According to PBE0-1/3, FeK₂GeTe₄ in I4̄2m has a maximum site-projected spin moment of 3.643 μB.
At the HSEsol level, Mn₃Cd₅Se₄Te₄ in R3m (using the Cd₅Zn₃Se₄Te₄ cell parameters) shows a maximum site-projected spin moment of 4.584 μB.
At the DFT (LDA) level, VCs₂F₄ in I4/mmm shows a maximum site-projected spin moment of 2.580 μB.
At the DFT-r2SCAN level, α-molybdenum trichloride shows a maximum site-projected spin moment of 1.867 μB.
At the DFT-r2SCAN level, GaV₃O₈ in Cm (-3.6% axial strain in the [010] direction) shows a maximum site-projected spin moment of 1.149 μB, an E(ε) − E(0) of 7.525 meV per atom and a uniaxial stress σ (positive in tension) of -5.453 GPa.
At the PBEsol+SOC level, gadolinium vanadate (GdVO₄) in P4/nbm shows a maximum site-projected spin moment of 6.741 μB and a maximum absolute local orbital moment of 0.014 μB.
At the HISS level, TiMnTe4 in P-3m1 shows a maximum site-projected spin moment of 4.125 μB.
According to DFT (LDA), CuAg₂Nb in P4/mmm (using the NbRu₂Cu cell parameters) has a maximum site-projected spin moment of 0.000 μB.
At the DFT-HSE06 level, InFeSc in I4mm shows a maximum site-projected spin moment of 2.666 μB.
At the r2SCAN+rVV10 level, R-phase bismuth ferrite ((101̄0) in-plane biaxial strain of -2%) shows a maximum site-projected spin moment of 3.857 μB, an E(ε) − E(0) of 5.042 meV per atom and a mean in-plane stress (negative in compression) of -3.424 GPa. When unstrained BiFeO3 (rhombohedrally distorted perovskite, R3c) is measured, the ordered moment is 4.11 μB (single crystal, for Fe).
According to DFT-r2SCAN, A-gadolinium oxide ((101̄0) in-plane biaxial strain of -2.4%) has a maximum site-projected spin moment of 6.905 μB, an E(ε) − E(0) of 7.396 meV per atom and a mean in-plane stress (negative in compression) of -3.529 GPa.
At the PBEsol+SOC level, CuCo₃Ti₄ in Pmmm (remark: doubtful: the result may owe much to the strain of another method's geometry) shows a maximum site-projected spin moment of 0.657 μB.
At the DFT (LDA) level, VZrI₆ in P3̄1m (remark: not the ground state) shows a maximum site-projected spin moment of 2.203 μB.
At the rev-vdW-DF2+U level, copper metasilicate (CuSiO₃) in Pmma (+3% axial strain in the [010] direction) (remark: not the ground state) shows a maximum site-projected spin moment of 0.727 μB.
At the AM05 level, NiZn₅O₆ in C2/m (shear strain of +3% between the [100] and [010] directions) shows a maximum site-projected spin moment of 1.492 μB.
According to optB88-vdW, ZrNiO₃ in R3̄ has a maximum site-projected spin moment of 1.553 μB.
At the r2SCAN+D3(BJ) level, VSe2 in R3m (at 1 GPa) shows a maximum site-projected spin moment of 1.089 μB.
According to rSCAN, FeCsF₆ in R3̄m (using the CsOsF₆ cell parameters) has a maximum site-projected spin moment of 2.518 μB.
At the PBEsol+SOC level, FeGaO3 in P63/mmc (remark: not the ground state) shows a maximum site-projected spin moment of 4.041 μB and a maximum absolute local orbital moment of 0.021 μB. Experimentally, FeGaO3 (Pc2_1n, Pna21) has an ordered moment of 4.5 μB (for Fe, Fe2 site).
According to DFT-HSE06, CaNi4O8 in R-3m has a maximum site-projected spin moment of 1.732 μB.
At the DD-r2SCANH level, manganese hexafluorotitanate (MnTiF₆) in P1̄ shows a maximum site-projected spin moment of 4.674 μB.
At the DFT-HSE06 level, MoKCs₂Cl₆ in Fm3̄m shows a maximum site-projected spin moment of 2.300 μB.
According to DFT-HSE06, ZnMnIn₂F₆ in Fm3̄m ((110) biaxial strain, ε_∥ = +2%, ε_⊥ = 0) has a maximum site-projected spin moment of 4.507 μB, an E(ε) − E(0) of 5.620 meV per atom and a mean in-plane stress (negative in compression) of 2.864 GPa.
At the HISS level, GaRhVTi in F4̄3m shows a maximum site-projected spin moment of 2.594 μB.
At the DFT-PBEsol level, gadolinium aluminate (GdAlO₃) in R3̄c shows a maximum site-projected spin moment of 6.866 μB. Measurements on GdAlO3 (Pnma) find an ordered moment of 6.1 μB (for Gd, below 0.83 of the Néel temperature, neutron diffraction).
At the DFT-PBEsol level, trimanganese silicide (Mn₃Si) in P4/mmm (remark: doubtful: the cells may be in different spin or electronic states, so their differences needn't come from the stated change) shows a maximum site-projected spin moment of 1.430 μB. Measurements on Mn3Si (Heusler type, Fm-3m) find an ordered moment of 0.2 μB (for Mn, Mn II site, approximate).
According to MS1, VF2Cl2 in P2/c (at 6 GPa) has a maximum site-projected spin moment of 1.046 μB.
According to DFT-HSE06, ilmenite-type nickel titanate (remark: not the ground state) has a maximum site-projected spin moment of 1.740 μB. When it is measured, the ordered moment is 2.25 μB (ilmenite, for Ni).
At the HSE03 level, Rh₃CoO₈ in R3̄m shows a maximum site-projected spin moment of 0.635 μB.
According to DFT (LDA), CoLi₃O₄ in Cmmm (using the Li₃IrO₄ cell parameters) has a maximum site-projected spin moment of 1.140 μB.
At the DFT-PBEsol level, NbCrSr₂O₆ in C2/m (remark: not the ground state) shows a maximum site-projected spin moment of 2.342 μB.
According to DFT-HSE06, InTiLa₂O₆ in R3̄ has a maximum site-projected spin moment of 0.729 μB.